According to r2SCAN+U, Li2Mn(HPO4)(PO4) in P21 has a volume of 10.1 Å³ per atom. At the r²SCAN level, Ca2Ag2Al in C2/m shows a volume of 24.6 Å³ per atom. According to r²SCAN, K2PbBi2O6 in C2/m has a volume of 18.8 Å³ per atom. At the r2SCAN+U level, Pu7SbBr12 in R-3 shows a volume of 38.5 Å³ per atom. According to r2SCAN+rVV10, CaSn2Sb2 in Cmcm has a volume of 28.1 Å³ per atom. According to r²SCAN, LaPd2Al in R-3m has a volume of 20.9 Å³ per atom. According to r²SCAN, PbTc2O3F6 in P-3m1 has a volume of 17.1 Å³ per atom. At the r²SCAN level, MgAu3 in P63/mmc shows a volume of 17.3 Å³ per atom. Measurements on MgAu3 (Cmcm) find a volume of 16.92 Å³/atom (diffraction). According to r2SCAN+rVV10, NaCmSe2 in R-3m has a volume of 26.2 Å³ per atom. At the r2SCAN+rVV10 level, Cu2TeI4 in I4/m shows a volume of 31.9 Å³ per atom. At the r²SCAN level, Ti3Fe in Cmcm shows a volume of 15.6 Å³ per atom. According to r²SCAN, DyCd2SbO6 in R3 has a volume of 13.2 Å³ per atom. At the r²SCAN level, Rb2HAsO4·2H2O in P21/c shows a volume of 13.1 Å³ per atom. When Rb2HAsO4·2H2O (P21/c) is measured, the volume is 12.97 Å³/atom (100 K, diffraction). According to r2SCAN+rVV10, Rb3H2I in P-3m1 has a volume of 33.5 Å³ per atom. According to r²SCAN, Mg5In3 in Fmmm has a volume of 22.5 Å³ per atom. According to r2SCAN+rVV10, Ag2GeSbSe4 in Pmn21 has a volume of 22.2 Å³ per atom.